Calculations on Pb₂WO₅ in C2/m with G0W0 with spin-orbit coupling yield a theoretical band gap of 4.44 eV. As measured, Pb2WO5 (C2/m) has an optical gap of 3.9 eV (at an unstated temperature, by ultraviolet and visible reflectance, on a powder).

With r²SCAN+U, we obtain for a neutral O vacancy in CrGeSbO₆ in P4₂nm (O-rich) a defect formation energy of 4.20 eV.

With r2SCAN, we obtain for the La₂Rh₃Cu(10-11) surface in R-3m a work function of 2.92 eV.

Calculations on Te₄O₉ in R-3 with r²SCAN+rVV10 yield a volume of 14.0 Å³ per atom. Experiment gives Te4O9 (R-3) a volume of 13.97 Å³/atom (diffraction).

Calculations on Mo₅B₆ in Cmmm with r2SCAN yield an energy of formation of -0.46 eV per atom.

Calculations on Li5AlSi2O8 in C2 with HSE06 yield a theoretical least direct gap of 6.67 eV.

With r2SCAN, we obtain for Ca3Os4Si4 in I-43m a net moment of 0.00 μB per atom.

With r2SCAN, we obtain for kyawthuite (BiSbO₄) (no spin) a volume of 13.1 Å³ per atom. In experiments on BiSbO4 (C2/c), the volume is 12.86 Å³/atom (293 K, diffraction).

Calculations on the (110) surface of LBO (LiB3O5) in Pna21 with r2SCAN (remark: with the H2O split) yield an adsorption energy of H2O on a metal or metalloid ion of -1.68 eV and an adsorption energy of H2O on a metal or metalloid ion less that of NH3 of -0.10 eV.

With r2SCAN, we obtain for MgB₂C₂ in Pnnm a density of 2.53 g/cm³, an energy above competing phases of -113 meV/atom and a cohesive energy of 6.09 eV/atom.

Calculations on BaY₇Mo₈F₄₈ in R-3 with r²SCAN+U yield a shear modulus of 13 GPa and a Young's modulus of 24 GPa.

Calculations on alpha-Bi₂O₃ (no spin) with r2SCAN yield a density of 9.27 g/cm³ and a cohesive energy of 3.90 eV/atom. Measurements on Bi2O3 (P21/c) find a cohesive energy of 1735.6 kJ/mol (298 K, enthalpy of atomisation at 298.15 K). Measurements on Bi2O3 (bismite, P21/c) find a density of 9200 kg/m³ (298 K).

Calculations on the Ti₄TaN₄(001) surface in I4/m with LDA yield a work function of 3.34 eV.

Calculations on Cs₂Te₂ in P6₃/mmc with r²SCAN+rVV10 yield a net moment of 0.00 μB per atom.

With r²SCANh, we obtain for Cd₅ZnO₆ in C2/m a net moment of 0.00 μB per atom.

With r²SCAN+rVV10, we obtain for ScCoC₂ in P4/nmm a net moment of 0.00 μB per atom.

With r²SCAN+rVV10, we obtain for Pa₂Os₆B in Fm-3m a net moment of 0.00 μB per atom.

Calculations on Al₂S₃ in Cc with DD-r²SCANH yield an excess of the least direct gap over the band gap by DD-r2SCANH of 0.00 eV.

Calculations on GdNi₂Zn₃ in P6/mmm with r2SCAN yield a shear modulus of 51 GPa and a Young's modulus of 134 GPa.

Calculations on Li at an interstitial site in rhombohedral BiAlO₃ in R3c with the study of a defect (r²SCAN, against HSE06's band edges) yield a defect's formation energy in mid-gap, under the growth that favours it of 1.92 eV and an interstitial's formation energy in mid-gap, from its element of -0.50 eV.

Calculations on Y₃PtAg₂ in P4/mmm with r2SCAN yield a volume of 22.9 Å³ per atom.

With the study of a defect (r²SCAN+rVV10, against HSE06's band edges), we obtain for a Ge-on-Sb substitution in Zn₂Sn₂Sb₃As in C2 a defect's formation energy in mid-gap, under the growth that favours it of 0.32 eV and a defect's formation energy in mid-gap on its cheapest site, under the growth that favours it of 0.32 eV.

Calculations on ordered In₀.₇₅Al₀.₂₅P in P-43m with DD-r²SCANH with spin-orbit coupling yield a theoretical band gap of 2.26 eV. Experiment gives In0.75Al0.25P (alloy, P63mc) a band gap of 2.05 eV (nanostructure, 300 K, cathodoluminescence).

With r2SCAN, we obtain for NiTeO4 in P21/c an energy of formation of -1.12 eV per atom.

With r²SCAN, against HSE06's band edges, we obtain for a K-on-Sr substitution in SrO₃ in Aea2 a defect's acceptor level, above the valence-band top of 1.49 eV and a defect's deepest level, from the nearer band edge of 1.49 eV.

Calculations on the Mg₃MoO₆(21-34) surface in R-3 with r²SCAN+rVV10 yield a surface energy of 1.38 J/m².

Calculations on the Zr₄Pt₂N(211) surface in Fd-3m with r2SCAN yield a surface energy of 2.14 J/m².

Calculations on the NaHgGe(10-2) surface in P2₁/c with LDA yield a surface energy of 0.53 J/m².

With r2SCAN, we obtain for Hf2TaC3 in P-3m1 a bulk modulus of 277 GPa.

Calculations on the Pu₂Al₃Si₄(021) surface in Cmce with r2SCAN yield a work function of 3.65 eV.

With the study of doping limits (r²SCAN+rVV10, against HSE06's band edges), we obtain for CaSb₂Te₄ in R-3m a n-type doping limit below the conduction-band bottom of 0.69 eV and a p-type doping limit above the valence-band top of 0.36 eV.

Calculations on La₄Pt₃Si in Pmm2 with r²SCAN+rVV10 yield a shear modulus of 21 GPa and a Young's modulus of 59 GPa.